Simulation summary

Q: What does PET-OMAD-S (machine-learned potential) give for K-site Rb (next to 4 Bi, 1 K and 6 Na) in ordered K1.5Na1.5Bi (space group P3m1) (1-in-12 replacement)?
A: The energy of substitution is 0.14 eV.

Q: What does DFT (LDA) give for a (110) slab of AuIn6Bi2 (space group P2/m) (film 7.6 angstroms in thickness) (remark: doubtful: it includes the strain energy of another functional's geometry)?
A: The E_surf is 0.45 J/m2.

Q: What does DFT-r2SCAN give for Au5AgSb (space group P4/mmm)?
A: The DOS within ~0.4 eV of E_F is 0.347 states/eV per atom.

Q: What does sX-LDA give for a two-dimensional crystal of LiAlP2S6?
A: The conduction band minimum below the vacuum level is 3.68 eV.

Q: What does DFT-PBEsol give for Si-site As (next to 6 Mo, 3 Si and 1 Ti) in Ti2Mo4Si5 (space group C2/c) (1-in-20 replacement) (remark: doubtful: it relaxed to a cell whose proportions differ from the given one's by over 8%)?
A: The DOS within ~0.4 eV of E_F is 0.645 states/eV per atom.

Q: What does DFT-r2SCAN give for a (110) slab of WCo2Al (space group P4/mmm) (film 5.7 angstroms in thickness)?
A: The calculated E_g is 0.00 eV.

Task: estimate the DFT-PBEsol result for PbTa2V2O11 (space group R-3m).
Answer: conduction-band effective mass 0.95 m_0

Q: What does DFT-HSE06 give for a (100) slab of ordered In0.2Al0.8Sb (space group I-4) (film 14.8 angstroms in thickness)?
A: The calculated E_g is 0.68 eV.

Task: estimate the DFT-r2SCAN result for LaZn4 (space group Cmcm).
Answer: unit-cell edge length a 6.300 Å, b-axis length 10.22 Å, c 6.006 Å, ρ 6.877 g/cc, average nearest-neighbor distance ⟨d_NN⟩ 2.656 Å and minimum nearest-neighbour distance 2.487 Å
As measured, it has a = 6.34, b = 10.312, c = 6.122 Å (296 K, diffraction, on the paper's own axes).

Task: estimate the rev-vdW-DF2 result for Cu-site Li in Ca4Cu (space group P-1) (1-in-6 replacement).
Answer: DOS within ~0.4 eV of E_F 0.964 states/eV per atom

Q: What does TM give for Ta3Ru4Al (space group R-3m) (remark: doubtful: it includes the strain energy of another functional's geometry)?
A: The formation enthalpy is -0.50 eV per atom.

Task: estimate the HSE12s result for WSnS2Te2 (space group Cm).
Answer: DOS within ~0.2 eV of E_F 0.281 states/eV per atom

Task: estimate the PBEsol+DMFT result for Ag-site Co in ScAgSn2Se4 (space group P2/m) (1-in-4 replacement).
Answer: largest long-lived d-shell local moment in the paramagnetic state 1.911 μ_B and max. instantaneous d moment 1.993 μ_B

Q: What does DFT-r2SCAN give for InMnTiS3 (space group Cmcm) (remark: not the ground state; doubtful)?
A: The DOS within ~0.4 eV of E_F is 0.341 states/eV per atom, the spin polarization P close to the Fermi level is -70.20 % and the maximum site-projected spin moment is 3.979 μ_B.

Task: estimate the rVV10 result for a sheet of PdSeO3 (space group C2/m) (2 layers).
Answer: conduction-band effective mass 1.09 m_0

Q: What does DFT-PBEsol give for a (100) surface slab of CaFeC (approximately 12 Å thick, indexed in the ordered unit cell, with Cd on the outermost Ca sites)?
A: The average nearest-neighbor distance ⟨d_NN⟩ is 2.181 Å, the vertical height h between the lowest and highest atoms is 10.31 Å and the nearest-neighbour distance from a substitution site to the rest of the slab is 2.944 Å.

Task: estimate the optB88-vdW result for a (001) slab of PtCu2 (space group I41/amd) (film 16.7 angstroms in thickness).
Answer: calculated E_g 0.00 eV

Task: estimate the OFR2 result for a neutral Zr vacancy in MgZr2Pt2 (space group P4/mbm) (30-atom cell, from the pure elements) (remark: doubtful: it includes the strain energy of another functional's geometry).
Answer: defect formation enthalpy ΔH_f 3.60 eV

Q: What does DFT-PBEsol give for a (110) slab of Y2V2O7 (space group C2/m) (film 10.7 angstroms in thickness)?
A: The conduction band minimum below the vacuum level is 2.89 eV.

Q: What does DFT (LDA) give for the (100) surface of ScZr2Zn5 (space group I4/mmm) (8.9 Å film)?
A: The DOS within ~0.2 eV of E_F is 0.773 states/eV per atom.

Task: estimate the DFT-r2SCAN result for the (110) surface of CaScSe2 (space group P4/mmm) (14.0 Å film).
Answer: vacuum work function 2.46 eV

Task: estimate the WC result for vanadium-site Nb (site 1 of 2) in CaV3Sb4 (space group Fmmm) (1-in-12 replacement) (remark: doubtful: it includes the strain energy of another functional's geometry).
Answer: energy of substitution -0.07 eV

Q: What does r2SCAN+rVV10 give for a (001) slab of AuBiAs (space group P213) (film 9.8 angstroms in thickness)?
A: The E_surf is 0.58 J/m2.

Task: estimate the rev-vdW-DF2 result for In-site Mg in Ta3In (space group Pm-3n) (1-in-8 replacement).
Answer: DOS within ~0.4 eV of E_F 1.235 states/eV per atom

Q: What does DFT (LDA) give for the (100) surface of PdCuGa (space group I4mm) (7.7 Å film)?
A: The DOS within ~0.2 eV of E_F is 0.512 states/eV per atom.

Q: What does HISS give for ordered HfPt6Al0.5Ga0.5 (space group I4/mmm)?
A: The volume per atom is 15.2 Å³/atom.

Task: estimate the DFT-PBEsol result for K-site Na in KICl2 (space group P63/mmc) (1-in-8 replacement).
Answer: energy of substitution 0.50 eV

Q: What does DFT-HSE06 give for a neutral Sn vacancy in Ni3InSn2 (space group P6/mmm) (36-atom cell)?
A: The DOS within ~0.4 eV of E_F is 0.333 states/eV per atom.

Task: estimate the DFT-PBEsol result for a (110) slab of B2 ScZn (film 9.3 angstroms in thickness).
Answer: vacuum work function 3.86 eV

Task: estimate the DFT-HSE06 result for a (101) slab of Mg3Au2In (space group P4/mmm) (film 9.4 angstroms in thickness).
Answer: vacuum work function 3.83 eV

Q: What does PET-OMat-S (machine-learned potential) give for Ir4Ni (space group I4/m)?
A: The Hill shear modulus is 162.1 GPa, the E_VRH is 412.7 GPa, the C11 is 486.2 GPa, the C12 is 209.6 GPa, the C13 is 217.7 GPa and the C33 is 461.9 GPa.

Task: estimate the DFT-PBEsol result for C14 Laves phase UNi2 (remark: doubtful).
Answer: DOS within ~0.4 eV of E_F 1.782 states/eV per atom